Al5Co in P2/m by DFT-PBE → atomic volume 15 Å³ per atom
HgSO4 in F-43m, at a pressure of 6 GPa by DFT-PBE → atomic volume 23 Å³ per atom [measured: HgSO4 (Pmn21) at ambient pressure: volume 12.65 Å³/atom (diffraction)]